First-principles data

rock-salt SnS in #225 / DFT-PBE / V/N 25.4 Å3/atom [measured: volume 24.39 Å³/atom (diffraction)]
Zr2SrBaO6 in #123, P4/mmm-ordered, unlike-pair fraction 67% / PET-MAD-S 1.6 (machine-learned potential) / ΔE relative to the Fm-3m configuration -1.717 meV per atom
β-Si3N4, uniaxial [0001] strain of +1%, laterally clamped / DFT-PBEsol / strain-induced change in total energy 1.589 meV per atom / tension-positive uniaxial stress 5.130 GPa
murashkoite (FeP), (010) in-plane biaxial strain of +3% / DFT-PBEsol (remark: doubtful) / electronic density of states near the Fermi level (within about 0.2 eV) 0.193 states/eV per atom
CsHg4As3 in P4/mmm / PET-MAD-S 1.6 (machine-learned potential) (remark: doubtful: it relaxed to a cell whose proportions differ from the given one's by over 8%) / E_form -0.02 eV/atom
VO2 in #62 / DFT-PBEsol / lattice parameter along the a axis 5.875 Å / b lattice parameter 3.798 Å / c lattice constant 8.380 Å / mass per unit volume 2.947 g/cc / ⟨dNN⟩ 1.791 Å / shortest interatomic distance involving V 1.756 Å [measured: VO2 (P21/c): density 4.65 g/cm³]
marcasite FeTe2 in Pnnm, -2% uniaxial strain along [010] / DFT-PBE / lattice parameter along the a axis 5.283 Å / b lattice parameter 6.132 Å / c lattice constant 3.902 Å / mass per unit volume 8.172 g/cc / ⟨dNN⟩ 2.526 Å / minimum distance from Te to its nearest neighbors 2.526 Å [measured: FeTe2 (Pnnm): a = 5.29, b = 6.27, c = 3.86 Å (on the paper's own axes); unstrained FeTe2 (Pnnm): density 8.094 g/cm³ (300 K)]
Mg3Cd3SeTe5 in P3m1 / DFT (LDA) (remark: doubtful: it includes the strain energy of another functional's geometry) / E_form -0.61 eV/atom
CuInF4 in C2/m, -2.4% biaxial strain in the (001) plane, other dimensions held / DFT-PBEsol / ⟨dNN⟩ 2.048 Å / minimum distance from In to its nearest neighbors 2.062 Å / longest In–X distance (X = first-shell neighbor) 2.149 Å
perovskite TiCdO3 in #62 / DFT (LDA) (remark: doubtful: it includes the strain energy of another functional's geometry) / energy relative to the R-3 phase 23.16 meV per atom
Cr3PbP in P-421m / DFT (LDA) (remark: doubtful) / net spin moment 0.20 μB per atom
NbWAl6 in P4/mmm, at 8 GPa / DFT-r2SCAN / ΔV/V0 -4.824 %
ZnPtHf2 in #99 / DFT-PBE / mass per unit volume 13.97 g/cc / ⟨dNN⟩ 2.805 Å / lattice parameter along the a axis 3.367 Å / c lattice constant 6.473 Å / average Hf-site bond length (14 nearest neighbors) 3.117 Å
SnLiKN2 in #115 / PET-OMat-S (machine-learned potential) / B0 52 GPa
NbP in #109, -1% strain applied along the [110] axis / DFT-PBEsol / lattice parameter along the a axis 3.302 Å / c lattice constant 11.35 Å / mass per unit volume 6.649 g/cc / ⟨dNN⟩ 2.507 Å / minimum distance from P to its nearest neighbors 2.507 Å / longest P–X distance (X = first-shell neighbor) 2.527 Å [measured: unstrained NbP (I41md): a = 3.332 Å; unstrained NbP (tetragonal, I41md): density 6.5 g/cm³ (298 K)]
TiCoAgAl in P4mm, -2.4% biaxial strain in the (001) plane / EAM (force field) (remark: doubtful: it relaxed to a cell whose proportions differ from the given one's by over 8%; without LO-TO splitting) / highest-frequency Γ mode without LO–TO splitting 280 cm⁻¹
Ag2SbPS4 in C2/m / DFT-PBE (remark: doubtful) / electronic density of states near the Fermi level (within about 0.2 eV) 0.086 states/eV per atom
AuCoFe2 in #123, -4.5% biaxial strain in (110), no Poisson relaxation / DFT-PBE / electronic density of states near the Fermi level (within about 0.2 eV) 0.854 states/eV per atom / mean carrier speed at the Fermi energy 2.995 10⁵ m/s / spin polarization near EF -62.21 % / highest spin moment of any atom 2.582 Bohr magnetons / strain-induced change in total energy 77.44 meV per atom / average in-plane normal stress (+ tensile, − compressive) -23.23 GPa
CdY2P2Br2 in #160, (0001) in-plane biaxial strain of +1.5% / DFT-r2SCAN / calculated smallest direct gap 0.866 eV
O3-CrKS2, without spin polarization / DFT-PBE / V/N 19.1 Å3/atom [measured: CrKS2 (R-3m): volume 19.99 Å³/atom (diffraction)]
rutile MoO2 in P42/mnm / DFT (LDA) / highest spin moment of any atom 0.001 Bohr magnetons
CaMgTa2N4 in I-4m2, -1.5% biaxial strain in the (001) plane / DFT-PBE / strain component in the direction normal to (001) 0.652 %
Al2InBAs4 in #160 / PET-MAD-S 1.6 (machine-learned potential) (remark: without LO-TO splitting) / highest-frequency Γ mode without LO–TO splitting 624 cm⁻¹
RuLa2LiO6 in #14, (010) in-plane biaxial strain of -1.5% / TPSS / calculated band gap 0.47 eV